ε-indium monoselenide
functional: PBE+D3(BJ)
single-crystal elastic constant C33: 33.19 GPa
single-crystal elastic constant C44: 10.30 GPa
ν (Hill average): 0.271

tetragonal B₂AsSb [No. 115]
functional: PBE
single-crystal elastic constant C33: 222.5 GPa
single-crystal elastic constant C44: 117.2 GPa
ν (Hill average): 0.155
Vickers hardness H_V from an empirical formula: 15.19 GPa
longitudinal sound speed in the polycrystalline material: 6.603 km/s
transverse acoustic velocity v_T in polycrystalline form: 4.220 km/s

rhombohedral SnSi₁₁ [No. 146], on the lattice of GeSi11
functional: LDA
single-crystal elastic constant C33: 224.6 GPa
single-crystal elastic constant C44: 43.75 GPa

3R-molybdenum disulfide [No. 160]
functional: GFN1-xTB (tight binding)
remark: doubtful: it relaxed to a cell whose proportions differ from the given one's by over 8%
single-crystal elastic constant C33: 75.25 GPa
single-crystal elastic constant C44: 8.97 GPa
ν (Hill average): 0.288
expt.: C33 48.3 GPa (extrapolated to the bulk, at room temperature, by Raman spectroscopy of interlayer modes, on thin flakes of 2 to 13 layers), C44 16.9 GPa (3-layer polytype, Raman interlayer shear modes)

InGaN2 [P-4m2]
functional: PBEsol
single-crystal elastic constant C33: 220.1 GPa
single-crystal elastic constant C44: 105.0 GPa
ν (Hill average): 0.298
Vickers hardness H_V from an empirical formula: 11.16 GPa
longitudinal sound speed in the polycrystalline material: 6.228 km/s
transverse acoustic velocity v_T in polycrystalline form: 3.340 km/s

wurtzite magnesium telluride
functional: PBE
single-crystal elastic constant C33: 57.24 GPa
single-crystal elastic constant C44: 11.21 GPa
ν (Hill average): 0.341
longitudinal sound speed in the polycrystalline material: 3.736 km/s
transverse acoustic velocity v_T in polycrystalline form: 1.835 km/s
Debye temperature derived from elastic moduli: 187.6 K

trigonal AgCuBr₂ [No. 156]
functional: GFN1-xTB (tight binding)
single-crystal elastic constant C33: 69.07 GPa
single-crystal elastic constant C44: 5.49 GPa

tetragonal Ga₄P₂AsSb [No. 111]
functional: PBEsol
single-crystal elastic constant C33: 111.4 GPa
single-crystal elastic constant C44: 53.35 GPa
ν (Hill average): 0.247
Vickers hardness H_V from an empirical formula: 6.501 GPa
longitudinal sound speed in the polycrystalline material: 5.102 km/s
transverse acoustic velocity v_T in polycrystalline form: 2.959 km/s

rhombohedral Ga₂Se₂Te [No. 166]
functional: rVV10
single-crystal elastic constant C33: 38.94 GPa
single-crystal elastic constant C44: 2.95 GPa

PbSi5N8 [R-3m], on the lattice of GeSi5N8
functional: PBE
single-crystal elastic constant C33: 741.7 GPa
single-crystal elastic constant C44: 206.5 GPa

trigonal Ge₃C [No. 156]
functional: GFN1-xTB (tight binding)
single-crystal elastic constant C33: 208.8 GPa
single-crystal elastic constant C44: 33.89 GPa
ν (Hill average): 0.352
Vickers hardness H_V from an empirical formula: 4.684 GPa
longitudinal sound speed in the polycrystalline material: 5.145 km/s
transverse acoustic velocity v_T in polycrystalline form: 2.456 km/s

tetragonal PbAl₂HfO₆ [No. 123]
functional: PBE
single-crystal elastic constant C33: 311.9 GPa
single-crystal elastic constant C44: 130.1 GPa
ν (Hill average): 0.245
longitudinal sound speed in the polycrystalline material: 6.394 km/s
transverse acoustic velocity v_T in polycrystalline form: 3.716 km/s
Debye temperature derived from elastic moduli: 561.8 K

Rb2TiF6 [P-3m1]
functional: PBE
single-crystal elastic constant C33: 30.68 GPa
single-crystal elastic constant C44: 6.11 GPa
ν (Hill average): 0.315
longitudinal sound speed in the polycrystalline material: 3.062 km/s
transverse acoustic velocity v_T in polycrystalline form: 1.592 km/s
Debye temperature derived from elastic moduli: 204.9 K

tetragonal PbSiGe₂ [No. 115], on the lattice of SnSiGe2
functional: r2SCAN
single-crystal elastic constant C33: 108.0 GPa
single-crystal elastic constant C44: 43.67 GPa
ν (Hill average): 0.281
longitudinal sound speed in the polycrystalline material: 4.379 km/s
transverse acoustic velocity v_T in polycrystalline form: 2.418 km/s
Debye temperature derived from elastic moduli: 275.3 K

chalcopyrite silver indium telluride
functional: r2SCAN+D3(BJ)
single-crystal elastic constant C33: 54.73 GPa
single-crystal elastic constant C44: 19.70 GPa
ν (Hill average): 0.357
longitudinal sound speed in the polycrystalline material: 3.250 km/s
transverse acoustic velocity v_T in polycrystalline form: 1.532 km/s
Debye temperature derived from elastic moduli: 159.3 K
expt.: longitudinal speed of sound 3.12 km/s (at room temperature, by ultrasonic pulse-echo, on a polycrystal), transverse speed of sound 1.516 km/s (diamond-like, ceramic, ultrasonic resonance interference), Debye temperature 156 K (chalcopyrite, calorimetric, 0 K value, low-temperature specific heat)

tetragonal Ba₂HfO₄ [No. 139]
functional: optB88-vdW
single-crystal elastic constant C33: 194.3 GPa
single-crystal elastic constant C44: 45.86 GPa

TaVN [P4/nmm]
functional: PBEsol
single-crystal elastic constant C33: 493.6 GPa
single-crystal elastic constant C44: 130.6 GPa
orientationally averaged unscreened plasma frequency: 5.060 eV
unscreened plasma energy in the basal plane: 5.791 eV
ω_p ∥ c: 3.122 eV
ρ_0λ averaged over transport directions: 11.19 10⁻¹⁶ Ω m²

rhombohedral CsKI₂ [No. 166], at 2 GPa
functional: PBEsol
single-crystal elastic constant C33: 25.26 GPa
single-crystal elastic constant C44: 16.33 GPa
ν (Hill average): 0.360
longitudinal sound speed in the polycrystalline material: 2.643 km/s
transverse acoustic velocity v_T in polycrystalline form: 1.235 km/s
Debye temperature derived from elastic moduli: 118.1 K

rhombohedral germanium monosulfide (GeS) [No. 160]
functional: LDA
single-crystal elastic constant C33: 72.71 GPa
single-crystal elastic constant C44: 63.35 GPa
ν (Hill average): 0.212
longitudinal sound speed in the polycrystalline material: 5.117 km/s
transverse acoustic velocity v_T in polycrystalline form: 3.094 km/s
Debye temperature derived from elastic moduli: 380.7 K

wurtzite aluminum arsenide [No. 186]
functional: LDA
single-crystal elastic constant C33: 154.8 GPa
single-crystal elastic constant C44: 33.91 GPa

trigonal SnPtSe₄ [No. 164], on the lattice of SnPtS4
functional: PBE+D3(BJ)
single-crystal elastic constant C33: 84.40 GPa
single-crystal elastic constant C44: 28.04 GPa
ν (Hill average): 0.345

PbZnSe2 [R-3m]
functional: LDA
single-crystal elastic constant C33: 109.9 GPa
single-crystal elastic constant C44: 34.34 GPa
ν (Hill average): 0.330
longitudinal sound speed in the polycrystalline material: 3.673 km/s
transverse acoustic velocity v_T in polycrystalline form: 1.850 km/s
Debye temperature derived from elastic moduli: 219.7 K

hexagonal NbTiS₄ [No. 187]
functional: PBE+D3(BJ)
single-crystal elastic constant C33: 60.01 GPa
single-crystal elastic constant C44: 3.71 GPa
ν (Hill average): 0.327

rhombohedral Ge₃Si₃N₈ [No. 146]
functional: PBE
single-crystal elastic constant C33: 451.8 GPa
single-crystal elastic constant C44: 107.0 GPa
ν (Hill average): 0.264
Vickers hardness H_V from an empirical formula: 18.44 GPa
longitudinal sound speed in the polycrystalline material: 9.083 km/s
transverse acoustic velocity v_T in polycrystalline form: 5.146 km/s